Experiment gives VN (Fm-3m) a density of 6.04 g/cm³ (rocksalt, X-ray density) and a = 4.134 Å (NaCl type). PBE gives rock-salt VN (Fm$\bar{3}$m) a crystal density of 6.168 g cm⁻³, a mean nearest-neighbour (NN) spacing of 2.060 Å, an a-axis lattice constant of 4.120 Å and an average V-site bond length (6 nearest neighbors) of 2.060 Å.
r²SCAN+D4 gives In3AlN4 (Pm) (-0.75% biaxial strain in the (100) plane) a direction-averaged hole mass m$_{h}$ (harmonic mean) of 0.278 m₀.
HSE06 predicts that rhombohedral SrSc$_{2}$TiO$_{6}$ (R32) (fixed BaSc$_{2}$TiO$_{6}$ cell) has a calculated band-gap energy of 3.50 eV.
When unstrained TlBr (Pm-3m) is measured, the smallest direct gap is 3.05 eV (optical). PBE0 predicts that CsCl-type TlBr (Pm-3m) (on the lattice of TlI) has a calculated smallest direct gap of 3.458 eV.